Q: What does r2SCAN give for Ba3Ti2O7 [Fmm2]?
A: The bulk modulus B_0 is 101 GPa.

Task: estimate the r2SCAN result for Mg2Cu3Zn [R-3m].
Answer: bulk modulus B_0 98 GPa

Task: estimate the r2SCAN result for teepleite (Na2[B(OH)4]Cl).
Answer: bulk modulus B_0 37 GPa

Q: What does r2SCAN give for Li2ZnGeO4 [Pc]?
A: The bulk modulus B_0 is 91 GPa.

Q: What does r2SCAN give for Fe5Co24 [I-43m]?
A: The bulk modulus B_0 is 210 GPa.

Q: What does r2SCAN+rVV10 give for Al4SiC4 [Pnma]?
A: The bulk modulus B_0 is 182 GPa.
In experiments on Al4SiC4 (P63mc), the bulk modulus is 182 GPa (powder, 295 K, energy-dispersive synchrotron X-ray diffraction to 6 GPa).

Task: estimate the PBEsol result for Heusler ErAu2In.
Answer: bulk modulus B_0 112 GPa

Q: What does r2SCAN give for Bi6WO12 [R-3]?
A: The bulk modulus B_0 is 67 GPa.

Q: What does r2SCAN give for V2C [P-31m]?
A: The bulk modulus B_0 is 263 GPa.

Q: What does r2SCAN+rVV10 give for Tl8S3Cl2 [C2/m]?
A: The bulk modulus B_0 is 17 GPa.

Q: What does r2SCAN+rVV10 give for BiScS3 [R3c]?
A: The bulk modulus B_0 is 68 GPa.

Task: estimate the r2SCAN result for La3SnTe2 [C2/c].
Answer: bulk modulus B_0 53 GPa

Task: estimate the r2SCAN result for Ti3PN [Cmcm].
Answer: bulk modulus B_0 202 GPa

Q: What does r2SCAN give for KCu4S3 [P4/mmm]?
A: The bulk modulus B_0 is 53 GPa.

Task: estimate the r2SCAN result for Ca2IrPdP2 [Pmc21].
Answer: bulk modulus B_0 96 GPa

Q: What does r2SCAN give for RhZn [Pm-3m]?
A: The bulk modulus B_0 is 196 GPa.